Simulation summary

Crystal; Symmetry; expt.; Method; Calculated energy band gap [eV]
potassium zinc oxide K2Zn6O7; P42/mnm; -; HSE06; 2.6
potassium copper zirconium selenide KCuZrSe3; Cmcm; band gap = 0.9 eV (powder, diffuse reflectance); HSE06; 1.0
Ag8Ga7MoS12Te4; P1; -; HSE06; 1.0
CaN4SrTiZr; P4mm; -; HSEsol; 2.0
nickel copper silicide Ni2CuSi; Fm-3m; -; r2SCAN; 0.0
Ga6SbIO14F2; C2/m; -; G0W0 with spin-orbit coupling; 2.7
sodium lithium sulfide NaLiS; Pnma; -; HSE06; 4.3
KLiMgSiTe4; I-4; -; HSE06; 2.1
copper aluminum oxide CuAl3O6; R-3; -; HSE06; 2.7
B2BaC5; C2; -; r2SCAN+rVV10; 0.0
Ag3O7Si2Y; P63/m; -; HSE06; 3.0
Cl8LiO4ScU2; C2/m; -; HSE06; 3.5